Simulation summary

* TcReLaKO$_6$ [C2/m]: HSE06 computed bandgap 1.79 eV
* CoF$_2$ [P$\bar{3}$1m]: HSE06 magnetization M 0.33 μ_B/atom
* NiBaC [I4/mmm]: r2SCAN volume per atom 21.2 Å^3/atom
* Zn$_3$GdO$_4$ [P3]: r2SCAN computed bandgap 0.00 eV
* PtAg$_3$SbTe$_4$ [Pbca]: r²SCAN+rVV10 volume per atom 24.7 Å^3/atom
* Ce2CoSe4 [P21]: r2SCAN computed bandgap 0.43 eV
* CaAgCuCl4 [Pnma]: r2SCAN volume per atom 24.5 Å^3/atom
* WVO$_4$ [Cmmm]: HSE06 (remark: relaxed again to a c axis 9% shorter than its try's) bulk modulus K at the HSE06 level 254 GPa, G$_{HSE06}$ 117 GPa, Young's modulus calculated with HSE06 305 GPa
* Co$_{15}$Cr$_2$Sm$_2$ [R$\bar{3}$m]: r2SCAN volume per atom 12.8 Å^3/atom
* Mo5N4 [R3m]: r2SCAN volume per atom 10.7 Å^3/atom
* Ni$_4$Co$_3$B$_3$(20$\bar{2}$1) surface [P6$_3$mc]: PBEsol surface formation energy 2.87 J m⁻²
* Nb$_{11}$MnO$_{12}$ [I4/mmm]: r2SCAN site magnetic moment (max.) 3.54 Bohr magnetons, saturation magnetization 0.00 T, magnitude of the spin polarization at the Fermi level 0.00 %, ferromagnetic stabilization energy relative to the lowest competing magnetic order -14 meV per magnetic atom
* KSrSb [F-43m]: r2SCAN density 3.22 g cm⁻³, energy above the lowest-energy combination of other phases 69 meV/atom, cohesive energy E$_c$ 2.65 eV per atom
* AlFeBO$_4$ [Pnma]: r²SCAN+U K$_0$ 188 GPa
* SnSe3 [P-3m1]: r²SCAN+rVV10 magnetization M 0.00 μ_B/atom
* orthorhombic Bi2Se3 [Pnma]: r²SCAN+D4 volume per atom 30.3 Å^3/atom; vs experiment: volume 28.11 Å³/atom (diffraction)
* LiGaGeSiN4 [I-4], (101) surface: r2SCAN (remark: may be polar) surface formation energy 2.30 J m⁻²
* ZnCu$_2$O$_2$ [P4$_1$2$_1$2]: r2SCAN density 6.20 g cm⁻³, energy above the lowest-energy combination of other phases 59 meV/atom, cohesive energy E$_c$ 3.89 eV per atom
* CdCoTb$_4$(111) surface [F$\bar{4}$3m], non-spin-polarized: r2SCAN surface formation energy 1.08 J m⁻²
* PdTe$_2$ [Pa$\bar{3}$]: r2SCAN elastic shear modulus 24 GPa, Young's modulus E 65 GPa
* MgF$_2$ [Pbcn], non-spin-polarized: r²SCAN+rVV10 volume per atom 10.6 Å^3/atom; vs experiment: MgF2 (P42/mnm): volume 10.87 Å³/atom (diffraction)
* In$_2$SiO$_3$ [Cmc2$_1$]: r²SCAN+rVV10 magnetization M 0.00 μ_B/atom
* Mo$_2$AgAsS$_3$ [Pm]: r²SCAN+rVV10 elastic shear modulus 23 GPa, Young's modulus E 60 GPa
* Mn5CoP5 [Cmc21]: r²SCAN+rVV10 density 5.49 g cm⁻³, cohesive energy E$_c$ 4.13 eV per atom, DOS at the Fermi level 0.342 per eV per atom